First-principles data

formula  space group  case  experiment  method  remark  result
CuGaI₄  P2/m, No. 10  under an applied pressure of 1.5 GPa  -  r2SCAN+D3(BJ)  -  longest distance from Cu to its first shell of neighbours 2.792 Å; change in volume -5.757 %
HfS₆Sn₂  C2/m, No. 12  -  -  PBEsol  -  calculated band gap 0.43 eV
CsNaO₆Ta₂  P4/mmm, No. 123  -  -  SevenNet-l3i5+D3(BJ) (machine-learned potential)  -  energy of formation -2.57 eV/atom
AlBi₂FeO₆  R3, No. 146  +1.5% uniaxial deformation along [0001]  -  HSEsol  not the ground state  largest spin moment on one atom 4.183 μB
Sn  Imma  -  Sn (I41/amd): volume 27.05 Å³/atom (diffraction)  PBEsol  -  volume 26.9 Å³/atom
β-GaSe  P63/mmc  -0.75% biaxial strain in the (0001) plane  -  PBE+D3(BJ)  -  energy relative to the unstrained cell 1.166 meV/atom; mean in-plane stress, positive in tension -0.864 GPa
Mn₃O₈V  R3̄m, No. 166  +0.75% uniaxial deformation along [112̄0]  -  LDA  -  density of states within about 0.4 eV of the Fermi level 0.360 states/eV per atom; largest spin moment on one atom 2.716 μB
Hf₂N₄NbV  P6̄m2, No. 187  -  -  PBEsol  -  density of states within about 0.2 eV of the Fermi level 0.456 states/eV per atom
AlGaP₂  R3m, No. 160  +3.6% [0001]/[11̄00] shear strain  -  PBEsol  -  mean electron mass 0.27 m_e
Fe₂LuPb₂  I4/mmm, No. 139  -  -  PBEsol  -  energy of formation 0.19 eV/atom
Al₆S₂Se₃Te  -  nanosheet  -  r²SCAN  -  mean in-plane Young's modulus of the sheet 76.56 N/m
Heusler InMnNi₂  -  (001) plane strained biaxially by -1.6%  -  PBE  -  density 8.631 g/cm³; mean distance to the nearest neighbour 2.619 Å; shortest distance from In to its first shell of neighbours 2.619 Å; longest distance from In to its first shell of neighbours 2.619 Å; strain normal to the (001) plane 3.026 %
Nb₂O₅  Pmm2, No. 25  (001) plane strained biaxially by +1.5%  unstrained Nb2O5 (phase not stated): density 4.47 g/cm³ (given as specific gravity)  PBE  -  lattice constant a 3.896 Å; lattice constant b 7.526 Å; lattice constant c 6.172 Å; density 4.877 g/cm³; mean distance to the nearest neighbour 1.941 Å; shortest distance from O to its first shell of neighbours 1.899 Å
BiO₂  P4₂/mnm, No. 136  Imma symmetry before relaxation  -  r2SCAN+rVV10  -  energy of formation -1.13 eV/atom
TaNi2  I4/mmm  -  -  MACE-MPA-0 (machine-learned potential)  -  lowest optical phonon at the zone centre (negative if imaginary) 141.1 cm⁻¹
Ag₂NbS₆Ta  Pmc2₁, No. 26  -  -  PBE  -  density 4.875 g/cm³; mean distance to the nearest neighbour 2.390 Å; lattice constant a 3.541 Å; lattice constant b 12.57 Å; lattice constant c 10.44 Å; mean distance from the Ag site to its 4 nearest neighbours 2.536 Å
B₁₂Zr  Fm3̄m, No. 225  -  -  PBEsol  -  density of states within about 0.4 eV of the Fermi level 0.099 states/eV per atom
CSiO4  P321  -  -  MACE-MPA-0 (machine-learned potential)  -  volume 11.7 Å³/atom
Mo₄SSe₇  P3m1, No. 156  (0001) plane strained biaxially by -2%  -  r2SCAN+D3(BJ)  -  mean electron mass 0.57 m_e
MoS₂Se₂W  P6̄m2, No. 187  +1% uniaxial deformation along [11̄00]  MoS2Se2W (alloy, P63/mmc): optical gap 1.74 eV (nanostructure, UV-Vis absorbance)  PBE  -  calculated smallest direct gap 0.657 eV
MoO₆Te  P4/mmm, No. 123  -  -  PBEsol  -  volume 13.6 Å³/atom
MoS₄Zr  P6̄m2, No. 187  -  -  GFN1-xTB (tight binding)  doubtful: it relaxed to a cell whose proportions differ from the given one's by over 8%  hole mass (harmonic mean over directions) 1.141 m_e; shear modulus (Hill average) 20.48 GPa; Young's modulus (Hill average) 54.34 GPa; elastic constant C11 127.7 GPa; elastic constant C12 54.90 GPa
LuAgNF  R3m  -  -  LDA  -  calculated band gap 0.40 eV
N₈Si₃Ti₃  P6̄, No. 174  -  -  r²SCAN  -  mean electron mass 1.18 m_e